{"compound": "Hf1 N1 Ti1", "space_group": "Cmmm", "system": "V_N[0] (next to 2 Hf and 4 Ti), 24-atom cell, chemical potentials of the pure elements", "method": "PET-MAD-S 1.6 (machine-learned potential)", "energy of formation [eV]": 4.50}
{"compound": "Pt1 S1 Se1", "space_group": "P2_1/m", "system": "P_Se, 25% P-doped", "method": "LDA", "remark": "doubtful: the average over energy may be far from the value at the Fermi level itself, and can even change the other way", "average DOS within approximately ±0.4 eV of the Fermi level [states/eV per atom]": 0.200}
{"compound": "B20 manganese silicide", "space_group": "P2_13", "system": "(001) surface, film thickness 4.5 Å", "method": "LDA", "work function φ [eV]": 4.44}
{"compound": "SiO2 (silicon(IV) oxide)", "space_group": "P2_1", "method": "r2SCAN", "calculated band gap [eV]": 6.32, "experiment": "SiO2 (hexagonal, P3121): band gap = 8.9 eV (direct)"}
{"compound": "Cl6 Cs1 K1 Sn1", "space_group": "F-43m", "system": "(110) surface, film thickness 3.7 Å", "method": "HSE06@PBE", "IP [eV]": 8.12}
{"compound": "NbSSe", "space_group": "P63mc", "system": "sheet, 2 layers", "method": "LDA", "remark": "doubtful", "work function φ [eV]": 5.95}
{"compound": "As1 Br2 K1 Sn2", "space_group": "P-6m2", "system": "(11-20) surface, film thickness 6.3 Å", "method": "HSE06", "calculated lowest direct band-gap energy E_dir [eV]": 0.739}
{"compound": "Al2InGaO6", "space_group": "R3", "method": "PBEsol", "polycrystalline shear wave velocity [km/s]": 4.363, "Debye temperature (elastic) [K]": 678.0}
{"compound": "Au1 In2", "space_group": "Fm-3m", "method": "PET-OMAD-S (machine-learned potential)", "average volume per atom [Å³ per atom]": 23.3, "experiment": "volume = 22.91 Å³/atom (diffraction)"}
{"compound": "Hf1 O6 Pb1 Sr1 Ti1", "space_group": "I-4", "method": "MS2", "remark": "doubtful", "hole effective mass (harmonic mean over directions) [m_0]": 1.242}
{"compound": "In4GaP3As2", "space_group": "Cm", "system": "neutral P-on-As antisite (next to 4 In), 30-atom cell", "method": "PBEsol", "average nearest-neighbor outward relaxation at the defect site [Å]": -0.065, "largest displacement of a host atom [Å]": 0.081}
{"compound": "Cu3 In1 O2", "space_group": "R-3m", "system": "(0001) surface, film thickness 13.0 Å", "method": "r2SCAN", "electron affinity χ [eV]": 3.97}
{"compound": "ZnTe (zinc telluride)", "system": "H_i[0], calculated in a cell of 32 atoms", "method": "PBEsol", "remark": "doubtful", "total spin moment per cell [Bohr magnetons]": 0.253, "highest spin magnetic moment among all atomic sites [Bohr magnetons]": 0.070}
{"compound": "FeCl2 (iron dichloride)", "space_group": "P4_2/mnm", "system": "(100) surface, film thickness 8.9 Å", "method": "LDA", "remark": "not the ground state", "calculated band gap [eV]": 0.00}
{"compound": "Ge5 Si4 Sn1", "space_group": "Cm", "system": "Bi_Si (site 4 of 4), 1 in every 12 substituted", "method": "r2SCAN", "substitution energy [eV]": 1.36}
{"compound": "Sn2GeSe6", "space_group": "P-31m", "system": "sheet, 2 layers", "method": "PBEsol+D3", "electron affinity χ [eV]": 5.34}
{"compound": "S1 Te1 W1", "space_group": "C2/m", "method": "LDA", "calculated band gap [eV]": 0.66}
{"compound": "La2O2Se", "space_group": "P-3m1", "system": "neutral La vacancy, 30-atom cell", "method": "PBEsol", "remark": "doubtful", "total spin moment per cell [Bohr magnetons]": 0.912}
{"compound": "Ge3 O8 Si1", "space_group": "P2/m", "method": "PBE", "lattice constant a [Å]": 4.421, "unit cell dimension b [Å]": 2.853, "c [Å]": 8.867, "conventional unit cell angle β [°]": 90.40}
{"compound": "As2 Br1 Cl1 S1 Se1", "space_group": "Pm", "method": "optB88-vdW", "remark": "doubtful: it includes the strain energy of another functional's geometry", "energy of mixing ΔE_mix (reference states: As2SSeBr2 and As2SSeCl2, both in space group P21/m) [meV per atom]": 1.938}
{"compound": "Bi4 Sb2 Te9", "space_group": "C2/m", "system": "ultrathin sheet, thickness 1 layer", "method": "PBE+D3(BJ)", "E_f [eV per atom]": -0.10}
{"compound": "MnIr3Si4", "space_group": "R3", "method": "PBEsol", "calculated band gap [eV]": 0.00}
{"compound": "C1 Ca1 F1 K1 O3", "space_group": "P-6m2", "system": "(11-20) surface, film thickness 12.9 Å", "method": "PBE", "IP [eV]": 5.70}
{"compound": "Al2 Ga1 O6 Ti1", "space_group": "R3", "method": "LDA (VWN)", "calculated band gap [eV]": 0.00}
{"compound": "Cr1 Hf1 N3 Ti1", "space_group": "Imm2", "system": "(010) surface, film thickness 8.6 Å", "method": "PBEsol", "net spin moment [μB/atom]": 0.38}
{"compound": "Cd4 S1 Se3", "space_group": "P-43m", "system": "V_Cd[0], calculated in a cell of 32 atoms", "method": "PBE", "average nearest-neighbor outward relaxation at the defect site [Å]": -0.143, "largest displacement of a host atom [Å]": 0.187}
{"compound": "CuS (cupric sulfide)", "space_group": "Cmcm", "system": "(001) surface, film thickness 21.1 Å", "method": "PBEsol", "work function φ [eV]": 3.76}
{"compound": "Ge1 N4 Si2", "space_group": "P2_1/m", "method": "PET-OMat-S (machine-learned potential)", "E_f [eV per atom]": -0.80}
{"compound": "Se4 Sn1 Ti1", "space_group": "P3m1", "system": "V_Se[0] (site 2 of 4), calculated in a cell of 24 atoms", "method": "optB88-vdW", "calculated HOMO-LUMO energy gap ΔEHL [eV]": 0.052}
{"compound": "Al1 As4 Ga3", "space_group": "P3m1", "system": "(11-20) surface, film thickness 6.0 Å", "method": "HSE06@PBE", "electron affinity χ [eV]": 4.22}
{"compound": "In6SbAs2P3", "space_group": "P31m", "system": "Fe substituting for In (next to 2 As, 1 P and 1 Sb), 1 in 18", "method": "PBE", "substitution energy [eV]": 1.33}
{"compound": "antifluorite dilithium selenide", "space_group": "Fm-3m", "system": "(111) surface, film thickness 10.3 Å", "method": "PBEsol", "IP [eV]": 4.57}